formula & space group & system & experimental value & method & result \\
\hline
CoPt3 & Pm-3m, No. 221 & - & - & HSE06 & lowest optical phonon at the zone centre (negative if imaginary) 113.4 cm⁻¹ \\
Ca4La4IrRu & I4/mmm, No. 139 & +1% equibiaxial strain in (001), other strain components zero & - & r²SCAN & lowest optical phonon at the zone centre (negative if imaginary) -48.58 cm⁻¹ \\
CdZnS2 & I-42d, No. 122 & - & - & PBEsol & lowest optical phonon at the zone centre (negative if imaginary) 63.47 cm⁻¹; mean lattice thermal conductivity at 300 K 11.42 W/(m K); lattice thermal conductivity across the c axis at 300 K 11.86 W/(m K); mean lattice thermal conductivity at 300 K with a single isotope of each element 11.98 W/(m K) \\
PdAl2 & I4/mmm, No. 139 & - & - & optPBE-vdW & lowest optical phonon at the zone centre (negative if imaginary) 156.6 cm⁻¹ \\
SnPS3 & R-3, No. 148 & - & - & HSE06 & theoretical band gap 2.1 eV \\
L12 HfPt3 & Pm-3m, No. 221 & - & HfPt3 (P63/mmc): volume = 15.83 Å³/atom (diffraction) & TM & volume 16 Å³/atom \\
TiCuAl & Immm & - & - & PET-OMAD-S (machine-learned potential) & lowest optical phonon at the zone centre (negative if imaginary) 61.94 cm⁻¹ \\
YCuAg3Zn2 & Fmm2, No. 42 & - & - & PET-OMat-S (machine-learned potential) & bulk modulus 88 GPa \\
Sn5Ge2Si3 & Imm2, No. 44 & -1.6% biaxial strain parallel to (100) & - & LDA & theoretical band gap 0.0 eV \\
Ti5Zn & P4/mmm, No. 123 & - & - & r²SCAN & resistivity from phonons at 300 K (in the basal plane) 70.61 μΩ cm; resistivity from phonons at 300 K (along c) 102.3 μΩ cm; electron-phonon coupling constant λ 1.143; electrons' mean free path at 300 K 1.547 nm \\
Nb3MoRu2 & Cmmm, No. 65 & - & - & PBEsol & bulk modulus 250 GPa \\
CsKCd2Cl4Br2 & I4/mmm, No. 139 & - & - & GAM & hole mass (harmonic mean over directions) 1.566 m_e; shear modulus (Hill average) 11.91 GPa; Young's modulus (Hill average) 31.20 GPa; highest zone-centre vibration of the computed cell 237.3 cm⁻¹; Poisson's ratio (Hill average) 0.310; longitudinal speed of sound in a polycrystal 3.475 km/s \\
CsNa4CuO2Se & P4/mmm & - & - & LDA & volume 22 Å³/atom \\
YAlSbAsO8 & I-4m2, No. 119 & - & - & AM05 & hole mass (harmonic mean over directions) 1.583 m_e \\
CaAgAsO4 & Cmcm, No. 63 & - & - & MACE-MPA-0+D3(BJ) (machine-learned potential) & formation energy -1.8 eV/atom \\
SnGe2S6 & C2/c, No. 15 & - & - & evGW0@r2SCAN & theoretical smallest direct gap 3.510 eV \\